crystal & symmetry & system & method & result & measured \\
\hline
BAsO3 & R3c & - & r2SCAN+D4 & net magnetic moment μ 0.00 μB per atom & - \\
TiAs$_{2}$O$_{7}$ & C2 & - & r2SCAN+D4 & computed energy band gap 3.39 eV & - \\
ThHfO$_{4}$ & I4$_{1}$/amd & - & r2SCAN+rVV10 & cell volume per atom 12.6 Å3/atom & - \\
florenskyite (TiFeP) & - & NSP calculation & r2SCAN & cell volume per atom 12.1 Å3/atom & - \\
In$_{2}$HfSe$_{4}$ & P3m1 & - & r2SCAN & cell volume per atom 29.1 Å3/atom & - \\
KNiH$_{3}$ & Pm-3m & - & r2SCAN & largest atom-resolved magnetic moment 1.11 Bohr magnetons; μ$_{0M}$ 0.00 T; energy gain of the FM state over the most stable alternative spin configuration -228 meV per magnetic atom & - \\
LiMnO2 & P21/c & - & r2SCAN+U & cell volume per atom 8.9 Å3/atom & LiMnO2 (Pmmn): volume = 9.23 Å³/atom (diffraction) \\
YAsTe & P4/nmm & - & r2SCAN & cell volume per atom 25.2 Å3/atom & - \\
CoPtO$_{4}$ & P2/m & - & r2SCAN & formation energy per atom -0.85 eV per atom & - \\
TaO$_{2}$F & P4/mmm & start: r²SCAN & GW (G0W0@r2SCAN) & computed energy band gap 3.61 eV & TaO2F (Pm-3m): optical gap = 4.1 eV (powder, diffuse reflectance) \\
MnZrNb$_{2}$O$_{8}$ & P2 & - & r2SCAN+U & formation energy per atom -3.09 eV per atom & - \\
SrLaNiFeO$_{6}$ & R3 & - & r2SCAN+U & cell volume per atom 11.4 Å3/atom & - \\
LiCoAlH$_{5}$ & P4/nmm & - & PBE & cell volume per atom 7.1 Å3/atom & - \\
LiHCO$_{3}$·H$_{2}$O & P-1 & - & r2SCAN+rVV10 & net magnetic moment μ 0.00 μB per atom & - \\
Na$_{2}$CeO$_{3}$ & C2/m & - & r2SCAN & formation energy per atom -2.67 eV per atom & - \\
HfWC2 & P63/mmc & - & r2SCAN & cell volume per atom 11.2 Å3/atom & - \\
Zr2FeAl3 & Pmna & - & r2SCAN & cell volume per atom 16.9 Å3/atom & - \\
BaPb$_{2}$F$_{6}$ & P3 & - & PBE0 & formation energy per atom -2.93 eV per atom & - \\
CuTa$_{2}$NbS$_{6}$ & P6$_{3}$22 & NSP calculation & r2SCAN+rVV10 & density 6.72 g/cm³; cohesive energy (E$_{coh}$) 5.75 eV per atom; Fermi-level density of states 0.55 per eV per atom & - \\
K2Pt4Si & I-4m2 & - & r2SCAN & cell volume per atom 24.4 Å3/atom & - \\
UPt$_{2}$Au$_{2}$ & I4/mmm & - & r2SCAN & formation energy per atom -0.43 eV per atom & - \\
Ba$_{3}$Y$_{2}$Fe$_{3}$O$_{12}$ & P1 & - & r2SCAN+U & formation energy per atom -2.57 eV per atom & - \\
La$_{2}$CoRuO$_{6}$ & P2$_{1}$/c & - & r2SCAN+U & density 7.08 g/cm³; energy relative to competing phases -26 meV atom⁻¹ & - \\
LuOs2B2 & Fddd & - & r2SCAN & G 35 GPa; Young's modulus E 99 GPa & - \\